Computed values

Formula; Space group; System; Method; Result; experiment
AlIn5N4P2; R3; -; PET-OMAD-S (machine-learned potential); bulk elastic modulus 100 GPa; -
Sc3Hf2ZrRu3Ir3; Imm2; -2.25% biaxial strain in the (010) plane, other dimensions held; GGA-PBEsol; "DOS within ~0.4 eV of E_F 0.308 states/eV per atom; total energy per atom referenced to zero strain 24.97 meV per atom; direction-averaged in-plane stress σ_ip (positive for tension) -11.51 GPa"; -
In2TiN3; Cmmm; -; r²SCAN+SOC; volume per atom 11.8 A^3/atom; -
Lu6CN2; C2/m; -; optB88-vdW; DOS within ~0.2 eV of E_F 0.539 states/eV per atom; -
MoSbF6; R-3; -; GGA-PBEsol; volume per atom 16.2 A^3/atom; -
GaCo2Sc3; P4/mmm; magnetic moments reversed on every other (100) plane; BEEF-vdW; magnetic moment per atom 0.00 μB per atom; -
tantalum disulfide; R-3m; at a pressure of 1.5 GPa; rev-vdW-DF2; volume per atom 18.7 A^3/atom; TaS2 (Fmm2) at ambient pressure: volume = 35.06 Å³/atom (diffraction)
Zn2Au2La; I4/mmm; -; MS2; formation energy -0.55 eV per atom; -